Q: What does DFT-PBEsol give for Ba3NiTa2O9 (space group P-3m1)?
A: The maximum atom-resolved spin moment is 1.577 Bohr magnetons.

Q: What does DFT-r2SCAN give for the (010) surface of Ni3In2Sb2 (space group Cm) (10.2 Å film)?
A: The average DOS within approximately ±0.2 eV of the Fermi level is 0.563 states/eV per atom.

Task: estimate the AM05 result for B20 NiSi (space group P213) (remark: doubtful: it includes the strain energy of another functional's geometry).
Answer: formation energy -0.55 eV atom⁻¹
As measured, NiSi (Pnma) has a formation enthalpy of -83.9 kJ/mol (298 K).

Q: What does DFT-PBEsol give for the (010) β-AuSe surface (film 7.5 angstroms in thickness)?
A: The mean nearest-neighbor separation is 2.485 Å, the vertical distance between the film's topmost and bottommost nuclei is 5.310 Å and the shortest interatomic distance is 2.454 Å.

Q: What does HSE06@PBE give for a sheet of In4Se3S (space group C2/m) (2 layers)?
A: The computed lowest direct band-gap energy E_dir is 1.871 eV.

Q: What does DFT-PBE give for the (11-20) K4ZnCSe surface (space group #160) (film 13.8 angstroms in thickness)?
A: The surface formation energy is 0.25 J m⁻².

Q: What does LAK give for the (100) surface of In5As2Sb3 (space group I-4m2) (6.9 Å film)?
A: The valence band maximum below the vacuum level is 4.79 eV.

Q: What does DFT-PBE give for ordered Cd0.75Hg0.25Se (space group #215)?
A: The mass density is 5.895 g cm⁻³, the mean nearest-neighbor separation is 2.690 Å, the a is 6.219 Å, the average bond length from Hg to its 4 closest atoms is 2.712 Å and the average bond length from Cd to its 4 closest atoms is 2.686 Å.

Task: estimate the HSE06@PBE result for the (001) HfOS surface (space group #198) (film 8.4 angstroms in thickness).
Answer: CBM depth below vacuum 2.46 eV

Task: estimate the DFT-PBE result for a two-dimensional crystal of W2MoS3Se3 (remark: doubtful).
Answer: valence band maximum below the vacuum level 5.28 eV

Task: estimate the DFT-PBE result for the (010) MgZn2O3 surface (space group #44) (film 9.8 angstroms in thickness).
Answer: mean nearest-neighbor separation 1.944 Å, vertical distance between the film's topmost and bottommost nuclei 8.081 Å and shortest interatomic distance 1.872 Å

Task: estimate the MACE-MPA-0 (machine-learned potential) result for Ba2SrZr3O9 (space group P-3m1).
Answer: formation energy -3.37 eV atom⁻¹

Q: What does DFT-r2SCAN give for the Br_Te defect in Sc6NiTe2 (space group #157) (1 out of 6)?
A: The average DOS within approximately ±0.4 eV of the Fermi level is 0.950 states/eV per atom.

Q: What does non-SCC DFTB+LJ (tight binding) give for BN (space group P-6m2) (remark: doubtful)?
A: The m_e* is 0.79 mₑ.

Task: estimate the DFT (LDA) result for the (001) fcc Zr surface (film 4.5 angstroms in thickness).
Answer: vacuum work function 4.21 eV
Experimentally, Zr (P63/mmc) has a work function of 4.05 eV (photoelectric measurement).

Q: What does DFT-PBEsol give for the neutral V_Ge defect in MnP-type PdGe (Ge-rich limit, 32-atom supercell)?
A: The defect formation energy is 1.57 eV.